HSEsol run on CsRbAu₂I₂F₄ (No. 8) finished: calculated minimum direct band gap = 1.714 eV
DFT (PBEsol) run on K₂PbHfTe₄ (No. 10), at a pressure of 1 GPa finished: lowest optical-branch frequency at the BZ center (negative for an imaginary mode) = 34.66 cm-1
r²SCAN-L run on MgAgPdZn (No. 216) finished: density of states within about 0.2 eV of the Fermi energy = 0.328 states/eV per atom, Fermi velocity averaged over the Fermi surface = 11.00 10⁵ m/s
r2SCAN meta-GGA run on Cd₄HgSSe₄ (No. 160), biaxially strained by +0.8% in the (0001) plane (remark: without LO-TO splitting) finished: highest optical phonon frequency at Γ = 270 cm-1
HSE06+D3 run on γ-gallium monoselenide, uniaxially strained by +0.8% along [11̄00] finished: mean atomic volume = 25.1 Å³/atom; vs experimental value: unstrained GaSe (P63/mmc): volume = 24.13 Å³/atom (diffraction)
r²SCANh run on Mg4Sb2O (I4/mmm) finished: calculated band gap Eg = 0.99 eV
SG4 run on Zr₂RuRh (No. 225) finished: mean atomic volume = 17.1 Å³/atom
HSEsol run on cobaltous oxide (CoO) (No. 36) (remark: doubtful: it relaxed to a cell whose proportions differ from the given one's by over 8%) finished: calculated band gap Eg = 1.99 eV
r2SCAN meta-GGA run on Al2PAs (P21/m) finished: formation enthalpy = -0.36 eV/atom
PBEsol+D3 run on BaCdOS (P63mc) (remark: doubtful: it includes the strain energy of another functional's geometry) finished: formation enthalpy = -1.72 eV/atom
r2SCAN meta-GGA run on NaAg₂InCl₆ (No. 146), biaxially strained by -4.5% in the (0001) plane finished: out-of-plane strain ε⊥ for the (0001) orientation = 6.188 %
EAM (force field) run on Pt₂Cu₅Ni (No. 139), biaxially strained by +1% in the (100) plane finished: elastic strain energy = 2.002 meV/atom, direction-averaged in-plane stress σip (positive for tension) = 2.675 GPa